Computed values

the cesium rubidium chromium fluoride CsRb₃Cr₂F₁₂ in P4̄m2, no. 115 was studied in PBE+U, where its magnetization M equals 0.22 μB/atom. Within PBE+U, the strontium zirconium manganese oxide Sr₄ZrMn₃O₁₂ in Cmmm, no. 65 is found to have a magnetization M of 0.18 μB/atom. A two-dimensional structure of vanadium tin sulfide VSn₃S₈ (+0.75% in-plane biaxial strain) was studied in DFT (PBE) (remark: doubtful: the cells may be in different spin or electronic states, so their differences needn't come from the stated change), where its magnetization M equals 0.08 μB/atom. Within TPSS, a two-dimensional structure of nickel diiodide (NiI₂) is found to have a magnetization M of 0.67 μB/atom. CdNi3O4 in C2/m (+1.5% shear strain between [100] and [001]) was studied in DFT (PBEsol), where its magnetization M equals 0.00 μB/atom. the Ir-Co compound IrCo₇ in Fmmm, no. 69 was studied in vdW-DF-cx, where its magnetization M equals 1.37 μB/atom. the Rh-Co compound RhCo in R3̄m, no. 166 was studied in DFT (PBE), where its magnetization M equals 1.15 μB/atom. the Nb-Co-Ag compound Nb₂Co₃Ag in R3̄m, no. 166 (uniaxially strained by -1.5% along [11̄00], zero transverse strain) was studied in DFT (PBE) (remark: doubtful), where its magnetization M equals 0.77 μB/atom. Within hybrid DFT (HSE06), spinel MnIn₂O₄ ((001)-plane biaxial strain: +1.5%) is found to have a magnetization M of 0.00 μB/atom. the strontium calcium manganese oxide Sr₂Ca₂Mn₉O₁₇ in C2, no. 5 was studied in PBE+U, where its magnetization M equals 1.23 μB/atom. C15 ZrFe2 in Fd-3m was studied in DFT (PBE), where its magnetization M equals 0.96 μB/atom. As measured, ZrFe2 (Fd-3m) has a saturation moment per atom of 1.047 μB (4.2 K, saturation magnetization). Within DFT (r2SCAN), the zinc iron oxide ZnFeO₂ in P4/mmm, no. 123 is found to have a magnetization M of 0.87 μB/atom. the Ni-Pd compound Ni₃Pd in P6̄m2, no. 187 was studied in revPBE, where its magnetization M equals 0.57 μB/atom. In the lab, Ni0.75Pd0.25 (alloy, Fm-3m) shows a saturation moment per atom of 0.59 μB. Within DFT (PBEsol), the strontium titanium manganese oxide Sr₂TiMnO₆ in P4/mmm, no. 123 (uniaxial [110] strain of -1.2%) (remark: not the ground state) is found to have a magnetization M of 0.30 μB/atom. Within PBE+U, Sr2ZrMnO6 in Fm-3m is found to have a magnetization M of 0.00 μB/atom. the lithium nickel manganese oxide Li₂NiMn₃O₈ in R3̄m, no. 166 was studied in DFT (PBE) (remark: not the ground state; doubtful), where its magnetization M equals 0.78 μB/atom. Experimentally, LiNi0.5Mn1.5O4 (cation-ordered cubic spinel, P4332) has a saturation moment per atom of 0.4571 μB (powder, 2 K, VSM magnetization isotherm). the Ni-Pt compound Ni₃Pt in P6̄m2, no. 187 was studied in SCAN, where its magnetization M equals 0.71 μB/atom. When Ni0.75Pt0.25 (alloy) is measured, the saturation moment per atom is 0.44 μB. Within DFT (PBEsol), the iridium manganese cobalt silicide IrMnCoSi in F4̄3m, no. 216 is found to have a magnetization M of 1.25 μB/atom. triclinic nickel(II) metavanadate was studied in PBEsol0, where its magnetization M equals 0.22 μB/atom. the Pd-Pt-Ni compound PdPtNi₂ in P4mm, no. 99 (constrained to the CoPtNi₂ lattice) was studied in WC, where its magnetization M equals 0.46 μB/atom. Within DFT-LDA, NiAs-type manganese(II) telluride ((0001)-plane biaxial strain: -3%) is found to have a magnetization M of 0.00 μB/atom. the Ru-Ni-Cu compound RuNiCu₂ in Cm, no. 8 ((100)-plane biaxial strain: -2%) was studied in DFT (PBE), where its magnetization M equals 0.09 μB/atom. the iron cobalt nickel germanide FeCo₃Ni₃Ge in P4mm, no. 99 (uniaxial [100] strain of -2.4%) was studied in DFT (PBEsol), where its magnetization M equals 0.93 μB/atom. Within rSCAN, nickel (Ni) is found to have a magnetization M of 0.70 μB/atom. In experiments on it, the saturation moment per atom is 0.616 μB (extrapolated to 0 K). Within LAK, the Ba-Li-Co compound BaLi₉Co₂ in P6/mmm, no. 191 is found to have a magnetization M of 0.37 μB/atom. Within DFT-LDA, the Os-Fe-Sn compound Os₂FeSn in Fm3̄m, no. 225 is found to have a magnetization M of 0.86 μB/atom. the calcium indium chromium oxide Ca₂InCrO₅ in Ima2, no. 46 was studied in PBE+U, where its magnetization M equals 0.00 μB/atom. Within DFT (PBE), the Au-Mn compound AuMn in Pm3̄m, no. 221 (constrained to the NiMn lattice) is found to have a magnetization M of 1.66 μB/atom. Within PBE+U, the cadmium manganese sulfide CdMnS₂ in P3m1, no. 156 (constrained to the CdZnS₂ lattice) is found to have a magnetization M of 1.25 μB/atom. the Mn-Co-Pd compound Mn₂CoPd in P4/mmm, no. 123 (uniaxial [001] strain of -1%) was studied in DFT-LDA, where its magnetization M equals 2.22 μB/atom. Within PBE+U, Gd3Au6Ga2 in Im-3m is found to have a magnetization M of 2.06 μB/atom. Heusler MnPd₂Sb (uniaxial [001] strain of -0.8%) was studied in LDA (VWN), where its magnetization M equals 1.05 μB/atom. In experiments on unstrained MnPd2Sb (Fm-3m), the saturation moment per atom is 1.1 μB (powder).